r²SCAN gives the (11-21) face of Mn5Co6Ge (P-3m1, #164) a surface energy σ of 2.39 J m⁻².
r²SCAN gives ScAl2Ge (I4/mmm, #139) a mean linear thermal expansion coefficient at room temperature within the full quasi-harmonic approximation (r2SCAN) of 15.6 ×10⁻⁶ K⁻¹ and a percentage of the positive CTE contribution offset by negative-Grüneisen modes at room temperature (r2SCAN) of 0.00 %.
r²SCAN predicts that the (01-18) surface of Pb4SeS3 (R-3m) has a surface energy σ of 0.24 J m⁻².
HSE gives a neutral oxygen vacancy defect in Ag3SbO4 (P4122, #91) a vacancy-induced Δμ_tot of 0.00 μ_B.
r²SCAN gives the (110) face of SnTe5 (C2, #5) a surface energy σ of 0.15 J m⁻².
r2SCAN+rVV10 gives cubic SrZrO3 (Pm-3m) a formation energy from the elements of -3.60 eV per atom. In experiments on SrZrO3 (Pnma), the formation enthalpy is -1767.3 kJ/mol, or -3.6634 eV/atom (298 K).
r²SCAN predicts that the (20-1) face of U2CoGe2 (C2/m, #12) has a surface energy σ of 0.99 J m⁻².
r²SCAN gives the (101) face of CaCo3Si2 (Imma, #74) an E_vac − E_F of 4.04 eV.
r2SCAN+rVV10 gives zirconium dodecaboride (ZrB12) (Fm-3m, #225) a ρ of 3.64 g/cc, an energy above the lowest-energy combination of other phases of 16 meV per atom, a cohesive energy of the solid of 6.51 eV per atom and a DOS at E_F of 0.10 per eV per atom. In experiments on it, the density is 3.63 g/cm³ (cubic, from X-rays).
r²SCAN gives the (001) face of Ti4PdZn (P4/mmm, #123) a surface energy σ of 1.85 J m⁻².
HSE gives As16S17 (P1, #1) a formation energy from the elements of -0.15 eV per atom.
HSE gives NdTa3O9 (P21/m) (remark: 4f levels left out) a computed E_g (direct) of 4.99 eV.
r²SCAN predicts that the (100) surface of Mg4TeO7 (F-43m) (remark: may be polar) has a surface energy σ of 0.84 J m⁻².
r²SCAN predicts that the (0001) face of Ba2BiIrO6 (R-3, #148) has a hydrogen adsorption energy calculated with the r²SCAN functional of -0.92 eV.
r2SCANh predicts that BaCdO2 (Pnma, #62) has a V/N of 16.8 Å³ per atom. As measured, it has a volume of 16.86 Å³/atom (diffraction).
the study of a defect (r2SCAN, against HSE06's band edges) gives an iron interstitial in Sr2Zr7O16 (R-3, #148) an E_form (mid-gap Fermi level, growth conditions favoring the defect) of 2.26 eV and a formation energy of the interstitial with the Fermi level at midgap, referenced to the pure element of 2.26 eV.
r²SCAN gives the (101) face of yavapaiite-type BaGe(PO4)2 a surface energy σ of 0.77 J m⁻².
r²SCAN gives the (10-12) surface of HoGaGe (P63/mmc) an E_vac − E_F of 4.03 eV.
HSE predicts that monoclinic calcium gallate has a computed E_g (direct) of 4.87 eV, a ρ of 4.32 g/cc and an energy above the lowest-energy combination of other phases of 3 meV per atom.
r2SCAN+rVV10 gives the (10-10) surface of Cs6SI4 (R-3c) a surface energy σ of 0.21 J m⁻².
r²SCAN gives the (110) surface of ZrCuSiP (P4/nmm) an E_vac − E_F of 4.15 eV.
r²SCAN predicts that Fe5Ni7 (P4/mmm, #123) has a V/N of 11.1 Å³ per atom.
HSE gives CdAl4Sb4S (I-4, #82) a computed E_g (direct) of 1.67 eV, a ρ of 4.38 g/cc and an energy above the lowest-energy combination of other phases of 77 meV per atom.
r²SCAN gives Nb4AlSnC2 (P-6m2, #187) a shear modulus μ of 101 GPa and a Young's modulus of 254 GPa.
r2SCAN+rVV10 predicts that RaSr3Ti4O12 (Im-3m, #229) has a shear modulus μ of 120 GPa and a Young's modulus of 297 GPa.
r²SCAN gives TaMn2Pt9 (P4/mmm, #123) a bulk modulus B_0 of 242 GPa.
the study of a defect (r2SCAN, against HSE06's band edges) gives interstitial Be in Ca2GeO4 (Pnma) an E_form (mid-gap Fermi level, growth conditions favoring the defect) of 0.98 eV and a formation energy of the interstitial with the Fermi level at midgap, referenced to the pure element of -1.60 eV.
HSE gives Ag12HgS6 (R-3, #148) a V/N of 21.7 Å³ per atom.
r2SCAN0 gives Sr7CaSn8F48 (Fm-3m, #225) a ρ of 3.19 g/cc and an energy above the lowest-energy combination of other phases of 9 meV per atom.
r²SCAN gives GdNiBi (F-43m, #216) a magnetic moment of 0.00 μB per atom.
OFR2 predicts that Fe5Co6Ga (Immm, #71) has a largest atomic magnetic moment of 2.90 μ_B, a μ_0M_s of 2.07 T, a magnitude of the spin polarization at the Fermi level of 28 % and an energy change from FM to the most stable non-FM ordering of 116 meV per magnetic atom.
a learned potential, on slabs that it relaxed and DFT didn't gives monoclinic Mo9O26 (P2/c, #13) an average surface energy of the equilibrium crystal shape from slabs relaxed with a machine-learned potential rather than DFT of 0.59 J m⁻², a percentage area of the dominant form in the equilibrium habit, from slabs optimised with a machine-learned interatomic potential and not DFT of 46 %, a Wulff shape flatness (MLIP-relaxed slabs, no DFT relaxation) of 2.06, an elongation of the equilibrium crystal shape from slabs relaxed with a machine-learned potential rather than DFT of 1.1 and a Wulff particle sphericity Ψ (surface slabs relaxed by a machine-learning force field, not DFT) of 0.81.